Simulation summary

Crystal  Space group  System  measured  Functional  Remark  Calculated bandgap [eV]
YTaO₄  Cmmm, No. 65  -  YTaO4 (phase not stated): optical gap 5.0 eV (luminescence excitation spectrum)  GW (G₀W₀@PBE)  -  4.28
SiO2  P6222  +1.5% uniaxial strain along [1-100]  unstrained SiO2 (quartz, P3121): band gap 9.0 eV (approximate)  HSE  -  7.48
ordered BaZr₀.₅Ti₀.₅O₃  P4/mmm, No. 123  +2.4% uniaxial strain along [100]  unstrained BaZr0.5Ti0.5O3 (alloy, Pm-3m): band gap 3.3 eV (diffuse reflectance)  GGA-PBEsol  -  2.20
ordered Hf₀.₂₅Zr₀.₇₅O₂  Amm2, No. 38  +1.5% uniaxial strain along [100], other dimensions held  -  HSE06@PBE  -  6.03
ordered PbZr₀.₅Hf₀.₅O₃  P4mm, No. 99  on the lattice of Pb2ZrTiO6  -  GGA-PBEsol  -  2.16
ordered Cd₀.₅Hg₀.₅S₀.₅Se₀.₅  P3m1, No. 156  -0.75% uniaxial strain along [11-20]  -  GGA-PBE  -  0.00
GeBi₂Sb₂Te₇  P3m1, No. 156  +0.5% biaxial strain in the (0001) plane  -  HSE06@PBE  doubtful: the step to a band edge, which was taken from another method's bands, may not hold here  0.42
Rb₂CdSeSO₆  R3̄m, No. 166  -  -  r²SCAN  -  3.97
LaScBiAlO₆  R3, No. 146  -1.2% uniaxial strain along [1-100]  -  GGA-PBE  -  2.47
GaAlSb2  P3m1  -  -  DFT-LDA  -  0.35
chalcopyrite CuGaSe₂  -  +0.5% uniaxial strain along [001]  unstrained CuGaSe2 (I-42d): band gap 1.65 eV (optical absorption)  HSE  -  1.36
ordered AlSe₀.₇₅S₀.₂₅  P3m1, No. 156  -  -  HSE  -  1.87